Computed values

Within HSE06 hybrid DFT, CsScSeS [R3m, #160] is found to have a computed minimum vertical gap between the valence and conduction bands of 3.09 eV and a computed Eg (with SOC) of 2.13 eV. Sc2HfCo4Ge2Si2 [Immm, #71] was studied in r2SCAN meta-GGA, where its maximum atomic magnetic moment μ_max equals 0.99 μB, its saturation magnetisation μ_0M_s equals 0.00 T, its absolute value of the spin polarization at EF equals 0.00 % and its energetic preference for ferromagnetism over the lowest-lying alternative ordering equals -16 meV per magnetic atom. Within r2SCAN meta-GGA, a (100) slab of CoGaAl2O6 [P2/c, #13] (NM calculation) is found to have an ionization energy of 6.5 eV. Within r2SCAN+rVV10, Sr2NF [R-3m, #166] is found to have a total magnetic moment per atom of 0.0 μB/atom. CaLaAgHgO4 [P2/c, #13] was studied in r2SCAN meta-GGA, where its B0 equals 83 GPa. M-type GdTaO4 [C2/c, #15] was studied in r2SCAN meta-GGA, where its formation enthalpy equals -3.5 eV per atom. Within HSE06 hybrid DFT, Cd3Al2F12 [Ia-3d, #230] is found to have a computed band gap of 6.8 eV. Li2Pd3AuH3 [P-62m, #189] was studied in r2SCAN+rVV10, where its mass density equals 8.65 g/cm³, its decomposition energy (negative if stable) equals 283 meV atom⁻¹, its cohesive energy Ec equals 3.13 eV per atom and its electronic DOS g(EF) equals 0.19 per eV per atom. The point defect H(i) in PtCuBe2 [P2_1, #4] was studied in r2SCAN meta-GGA, where its change in the cell's net magnetic moment due to a single hydrogen interstitial equals 0.00 μB. A (001) slab of Ba3HfO5 [I-42m, #121] was studied in r2SCAN meta-GGA, where its surface energy γ equals 0.4 J m⁻². Within r2SCAN meta-GGA, Ni3AuN [Cmcm] is found to have a mass density of 11.15 g/cm³, a decomposition energy (negative if stable) of 98 meV atom⁻¹, a cohesive energy Ec of 4.38 eV per atom and an electronic DOS g(EF) of 0.54 per eV per atom. Within r2SCAN+rVV10, LaAsS [Pnma, #62] is found to have a formation enthalpy of -1.9 eV per atom. Ba3GaN3 [Cmcm, #63] was studied in r2SCAN meta-GGA, where its mass density equals 5.71 g/cm³, its decomposition energy (negative if stable) equals 62 meV atom⁻¹ and its cohesive energy Ec equals 3.97 eV per atom. Rb2CuTaSe4 [Fddd] was studied in r2SCAN+rVV10, where its atomic volume equals 30 Å3/atom. As measured, it has a volume of 31.01 Å³/atom (diffraction). A (211) slab of K2CdO2 [Pbcn, #60] was studied in r2SCAN+rVV10, where its surface energy γ equals 0.6 J m⁻². Within r2SCAN meta-GGA, the point defect C(i) in Tb3Ni7B2 [P6_3/mmc, #194] (remark: 4f moments left out) is found to have a change in the cell's net magnetic moment due to a single carbon interstitial of 0.00 μB. Within HSE06 hybrid DFT, ordered CuAlTe1.5Se0.5 [P222_1, #17] is found to have a formation enthalpy of -0.6 eV per atom. Within HSE06 hybrid DFT, Cs2ZnO2 [I4/mmm, #139] is found to have a computed band gap of 3.5 eV. Within r2SCAN meta-GGA, Ti4SiB6 [P-6m2, #187] is found to have an atomic volume of 10 Å3/atom. Within the study of adsorption in HSE06 (starting from r2SCAN's structures), a (001) slab of AgCu2TaSe4 [P-42m, #111] (slab: large) is found to have an E_ads of CO (HSE06) of -0.83 eV. The (11-1) surface of KSrSiTe3 [C2/m] was studied in r2SCAN meta-GGA, where its surface energy γ equals 0.3 J m⁻². ZrCuSiAs-type LaZnAsO [P4/nmm, #129] was studied in r2SCAN meta-GGA, where its atomic volume equals 19 Å3/atom. W3C15As2O15 [P-1] was studied in r2SCAN+rVV10, where its modulus of elasticity in shear equals 4 GPa and its elastic modulus equals 12 GPa. Within r2SCAN meta-GGA, YPt [P63/mmc] is found to have a total magnetic moment per atom of 0.0 μB/atom.